First-principles data

Formula; Symmetry; System; experimental value; Method; Result
Sn3S5Se; #156; (0001) in-plane biaxial strain of -0.75%; -; PBE+D3(BJ); "unit cell dimension a 3.668 angstrom; c 17.63 angstrom; crystallographic density Dx 4.813 g cm⁻³; mean NN distance 2.594 angstrom; shortest S nearest-neighbour distance 2.582 angstrom; maximum distance from S to its first-shell neighbors 2.587 angstrom"
RuNb; #123; -2.4% [110] uniaxial strain; unstrained RuNb (β' martensite, tetragonal, P4/mmm): a = 3.11 Å (intermediate-temperature phase); GGA-PBEsol; "unit cell dimension a 3.009 angstrom; c 3.395 angstrom; crystallographic density Dx 10.48 g cm⁻³; mean NN distance 2.692 angstrom; shortest Ru nearest-neighbour distance 2.692 angstrom; maximum distance from Ru to its first-shell neighbors 3.395 angstrom"
rock-salt CsCl; -; -; a = 7.034 Å (rock-salt), density 3.23 g/cm³ (halite type, high-temperature phase); GGA-PBEsol; "unit cell dimension a 6.900 angstrom; crystallographic density Dx 3.404 g cm⁻³; mean NN distance 3.450 angstrom; shortest Cs nearest-neighbour distance 3.450 angstrom; maximum distance from Cs to its first-shell neighbors 3.450 angstrom"
Mo5W3N8; #156; +0.8% [0001] uniaxial strain; -; r2SCAN meta-GGA; "unit cell dimension a 2.845 angstrom; c 23.16 angstrom; crystallographic density Dx 11.70 g cm⁻³; mean NN distance 2.157 angstrom; shortest N nearest-neighbour distance 2.126 angstrom; maximum distance from N to its first-shell neighbors 2.271 angstrom"
HgMn2Te3; #119; spin-unpolarized; -; GGA-PBEsol; "unit cell dimension a 4.112 angstrom; crystallographic density Dx 7.258 g cm⁻³; mean NN distance 2.519 angstrom"
FePtNi6; Fm-3m; -; -; GGA-PBEsol; "unit cell dimension a 7.101 angstrom; crystallographic density Dx 11.19 g cm⁻³; mean NN distance 2.511 angstrom"
Ta3Nb5N8; Pm; at 4 GPa; -; GGA-PBEsol; "unit cell dimension a 5.093 angstrom; cell parameter along the b axis 5.509 angstrom; c 5.889 angstrom; crystallographic density Dx 11.25 g cm⁻³; mean NN distance 2.177 angstrom; shortest N nearest-neighbour distance 2.171 angstrom"
ReMoS4; #187; at 3 GPa; -; rev-vdW-DF2; "unit cell dimension a 3.129 angstrom; c 11.83 angstrom; crystallographic density Dx 6.797 g cm⁻³; mean NN distance 2.401 angstrom; shortest Mo nearest-neighbour distance 2.399 angstrom; maximum distance from Mo to its first-shell neighbors 2.399 angstrom"
Be; #194; at 4 GPa; "Be (P63/mmc) at ambient pressure: density 1848 kg/m³ (standard conditions); Be (hcp, P63/mmc) at ambient pressure: a = 2.286, c = 3.583 Å (291 K)"; GGA-PBEsol; "unit cell dimension a 2.233 angstrom; c 3.529 angstrom; crystallographic density Dx 1.964 g cm⁻³; mean NN distance 2.185 angstrom; shortest Be nearest-neighbour distance 2.185 angstrom; maximum distance from Be to its first-shell neighbors 2.233 angstrom"
PbSiGe2; #156; -; -; GGA-PBE; "unit cell dimension a 4.203 angstrom; c 7.073 angstrom; crystallographic density Dx 5.839 g cm⁻³; mean NN distance 2.521 angstrom; shortest Ge nearest-neighbour distance 2.434 angstrom; maximum distance from Ge to its first-shell neighbors 2.775 angstrom"
cubic CsCdCl3; Pm-3m; -; "a = 5.2 Å (diffraction); CsCdCl3 (P63/mmc): density 3.96 g/cm³ (single crystal, measured density)"; GGA-PBE; "unit cell dimension a 5.325 angstrom; crystallographic density Dx 3.868 g cm⁻³; mean NN distance 2.883 angstrom; shortest Cl nearest-neighbour distance 2.662 angstrom; maximum distance from Cl to its first-shell neighbors 2.662 angstrom"
Mg4SSeTe2; #6; Pm-ordered, unlike-pair fraction 46%; -; GGA-PBEsol; "unit cell dimension a 7.015 angstrom; cell parameter along the b axis 4.331 angstrom; c 7.510 angstrom; crystallographic density Dx 3.373 g cm⁻³; mean NN distance 2.565 angstrom"
hexagonal CrSi2; -; +2.4% [0001] uniaxial strain; "unstrained CrSi2 (C40 type, P6222): a = 4.431 Å (298 K); unstrained CrSi2 (C40, P6222): density 4910 kg/m³"; GGA-PBEsol; "unit cell dimension a 4.344 angstrom; c 6.467 angstrom; crystallographic density Dx 5.098 g cm⁻³; mean NN distance 2.493 angstrom; shortest Si nearest-neighbour distance 2.492 angstrom; maximum distance from Si to its first-shell neighbors 2.512 angstrom"
Mo2WNbS8; #8; at 4.5 GPa; -; PBE+D3(BJ); "unit cell dimension a 23.60 angstrom; cell parameter along the b axis 3.152 angstrom; c 5.464 angstrom; crystallographic density Dx 6.090 g cm⁻³; mean NN distance 2.395 angstrom; shortest Mo nearest-neighbour distance 2.391 angstrom"
In2Al3As5; R3m; +2% biaxial strain in the (0001) plane; -; DFT-LDA; "unit cell dimension a 4.177 angstrom; c 49.66 angstrom; crystallographic density Dx 4.550 g cm⁻³; mean NN distance 2.491 angstrom; shortest Al nearest-neighbour distance 2.430 angstrom; maximum distance from Al to its first-shell neighbors 2.519 angstrom"
InAuCs2Br6; #225; at 1.5 GPa; -; GGA-PBEsol; "unit cell dimension a 10.76 angstrom; crystallographic density Dx 5.630 g cm⁻³; mean NN distance 2.914 angstrom"